Computed values

formula & symmetry & system & functional & volume [Å³ per atom] & experiment \\
\hline
NaLi15O8 & F-43m & - & r2SCAN meta-GGA & 8.4 & - \\
orthorhombic Cs$_{12}$Ag$_5$BiCuTa$_5$Te$_{20}$Se$_4$ & F222 & - & r2SCAN+rVV10 & 39.1 & - \\
orthorhombic LaZr$_2$N$_4$ & Pnma & - & r2SCAN meta-GGA & 13.7 & - \\
rhombohedral Cd$_4$Ta$_3$SbO$_{14}$ & R$\bar{3}$m & - & r2SCAN meta-GGA & 12.7 & - \\
Y2Te3 & C2/m & - & r2SCAN+D4 & 34.9 & - \\
tetragonal Y$_4$O$_4$TeF$_2$ & I4/mmm & - & r2SCAN meta-GGA & 16.0 & - \\
monoclinic BaGe$_4$O$_9$ (barium tetragermanate) & C2 & - & r2SCAN meta-GGA & 13.0 & BaGe4O9 (P3): volume 13.17 Å³/atom (diffraction) \\
half-Heusler ZrIrSb & - & - & r2SCAN meta-GGA & 21.1 & - \\
KCo4Ga6 & P4/mmm & no spin & r2SCAN meta-GGA & 16.5 & - \\
trigonal Ni$_6$Ag$_3$Zn$_2$In$_{13}$ & P3m1 & - & r2SCAN meta-GGA & 19.1 & - \\
CuBe2 & Fd-3m & - & r2SCAN meta-GGA & 8.8 & - \\
RbCdBr3 & Pnma & - & r2SCAN meta-GGA & 32.4 & - \\
tetragonal Cu$_3$SbTe$_4$ & I$\bar{4}$2m & - & r2SCAN+rVV10 & 27.4 & - \\
tetragonal ZnIn$_2$SnN$_4$ & I$\bar{4}$2m & - & HSE06 hybrid DFT & 14.5 & - \\
rhombohedral PbHfS$_3$ & R3c & - & r2SCAN meta-GGA & 23.9 & PbHfS3 (Pnma): volume 23.40 Å³/atom (diffraction) \\
orthorhombic Be$_5$TiN$_4$ & Pnnm & - & r2SCAN meta-GGA & 7.2 & - \\
tetragonal Pb$_{16}$Zr$_4$Ti$_{12}$O$_{47}$Se & I4mm & - & r2SCANh & 14.0 & - \\
tetragonal La$_3$Co$_4$Si$_2$B$_2$Br & I$\bar{4}$m2 & without spin polarization & r2SCAN meta-GGA & 18.0 & - \\
monoclinic Cr$_2$Ge$_3$O$_{12}$ & C2/c & - & r2SCAN+rVV10 & 9.8 & - \\
pyrochlore dysprosium titanate & - & - & r2SCAN meta-GGA & 11.7 & - \\
cubic KVF$_6$ (potassium hexafluorovanadate(V)) & Ia$\bar{3}$ & - & r2SCAN meta-GGA & 15.3 & - \\
anatase (titanium dioxide) & - & - & r2SCAN+U & 11.5 & volume 12.01 Å³/atom (diffraction) \\
rhombohedral Sr$_3$SnTe$_4$ & R$\bar{3}$m & - & HSE06 hybrid DFT & 36.4 & - \\
tetragonal Sr$_2$LaCu$_2$O$_7$ & I4/mmm & - & r2SCAN meta-GGA & 12.3 & - \\